Computed values

- BiInS3 (P21/m, No. 11), (010) biaxial strain, ε = +1.6%: r²SCAN lattice parameter along the a axis 6.712 Å, cell parameter along the b axis 3.869 Å, mass density 5.269 g/cm^3, mean NN distance 2.649 Å, minimum first-shell coordination distance d_min of In 2.615 Å, maximum distance from In to its first-shell neighbors 2.693 Å
- Al3N2P (P3m1): r²SCAN lattice parameter along the a axis 3.335 Å, lattice parameter c 16.52 Å, mass density 2.920 g/cm^3, mean NN distance 1.964 Å
- SiSn (Imm2, No. 44), under an applied pressure of 2 GPa: r²SCAN lattice parameter along the a axis 4.211 Å, cell parameter along the b axis 7.273 Å, lattice parameter c 7.236 Å, mass density 4.400 g/cm^3, mean NN distance 2.458 Å, minimum first-shell coordination distance d_min of Si 2.351 Å
- CaAg2Te2 (P-3m1): r²SCAN lattice parameter along the a axis 4.586 Å, lattice parameter c 7.587 Å, mass density 6.142 g/cm^3, mean NN distance 2.915 Å
- GaAl2N3 (Imm2, No. 44), under an applied pressure of 10 GPa: r²SCAN lattice parameter along the a axis 3.076 Å, cell parameter along the b axis 9.224 Å, lattice parameter c 4.343 Å, mass density 4.467 g/cm^3, mean NN distance 1.869 Å, minimum first-shell coordination distance d_min of N 1.858 Å
- BaCaSb (I4/mmm, No. 139): r²SCAN lattice parameter along the a axis 5.011 Å, lattice parameter c 18.09 Å, mass density 4.376 g/cm^3, mean NN distance 3.463 Å, Ba–neighbour distance averaged over the 13 closest atoms 4.022 Å
- CuAlSe2 (P42/m, No. 84), (001) biaxial strain, ε = +1.5%: HSE06 lattice parameter along the a axis 6.194 Å, lattice parameter c 6.173 Å, mass density 3.484 g/cm^3, mean NN distance 2.324 Å, minimum first-shell coordination distance d_min of Se 2.293 Å, maximum distance from Se to its first-shell neighbors 2.415 Å [measured: unstrained CuAlSe2 (chalcopyrite, I-42d): density 4.7 g/cm³]
- HfSn2SiO8 (Cmm2, No. 35): r²SCAN lattice parameter along the a axis 6.544 Å, cell parameter along the b axis 6.564 Å, lattice parameter c 6.165 Å, mass density 7.173 g/cm^3, mean NN distance 1.906 Å
- Ca2AgIn (P4/mmm, No. 123): r²SCAN lattice parameter along the a axis 3.632 Å, lattice parameter c 8.097 Å, mass density 4.707 g/cm^3, mean NN distance 3.236 Å
- Sn3Ge4C (P3m1, No. 156): r²SCAN lattice parameter along the a axis 4.049 Å, lattice parameter c 13.52 Å, mass density 5.696 g/cm^3, mean NN distance 2.388 Å, minimum first-shell coordination distance d_min of C 2.014 Å, maximum distance from C to its first-shell neighbors 2.014 Å
- CuInTe2 (I-42d): r²SCAN lattice parameter along the a axis 6.233 Å, lattice parameter c 12.49 Å, mass density 5.936 g/cm^3, mean NN distance 2.646 Å [measured: a = 6.184, c = 12.371 Å (X-ray diffraction), density 6.1 g/cm³ (chalcopyrite)]
- Hf2TaNbGe2 (Immm, No. 71): r²SCAN lattice parameter along the a axis 3.828 Å, cell parameter along the b axis 3.875 Å, lattice parameter c 14.75 Å, mass density 11.78 g/cm^3, mean NN distance 2.750 Å, minimum first-shell coordination distance d_min of Ta 2.724 Å